Simulation summary

Within HSE06, rock-salt gallium phosphide (Fm-3m) (remark: without LO-TO splitting) is found to have a highest Γ-point phonon frequency of 132 1/cm. Experiment gives GaP (zinc blende, F-43m) a highest zone-centre phonon of 367 cm⁻¹ (Raman spectroscopy). Within r²SCAN, Au3In2Sb5 (R3m) (remark: without LO-TO splitting) is found to have a highest Γ-point phonon frequency of 168 1/cm.